Measurements on unstrained PtV3 (Pm-3n) find a volume of 13.89 Å³/atom (diffraction).
Task: estimate the MEAM (force field) result for A15 PtV3 (uniaxially strained by +2% along [001]).
Answer: volume 14.1 Å³ per atom

Q: What does PBE give for Co5Rh (Pmm2)?
A: The volume is 11.6 Å³ per atom.

Q: What does PBE give for Sr2ZrNbO6 (P4/mmm) (at 3 GPa)?
A: The volume is 13.7 Å³ per atom.

In the lab, AlCsO2 (Fd-3m) shows a volume of 16.60 Å³/atom (diffraction).
Task: estimate the PBEsol result for AlCsO2 (Fd-3m).
Answer: volume 16.7 Å³ per atom

Experimentally, Sn (I4/mmm) has a volume of 29.51 Å³/atom (diffraction).
Task: estimate the PBEsol result for bct Sn (I4/mmm).
Answer: volume 26.1 Å³ per atom

When unstrained AlPO4 (P3221) is measured, the volume is 12.88 Å³/atom (298 K, diffraction).
Task: estimate the PBE result for berlinite AlPO4 (P3121) (-2% biaxial strain in the (0001) plane).
Answer: volume 13.3 Å³ per atom

Task: estimate the PBEsol result for In3Ga2AlAs6 (P3m1).
Answer: volume 25.5 Å³ per atom

Q: What does PBE give for Pd4GeSi (P-6m2) (at 6 GPa)?
A: The volume is 14.4 Å³ per atom.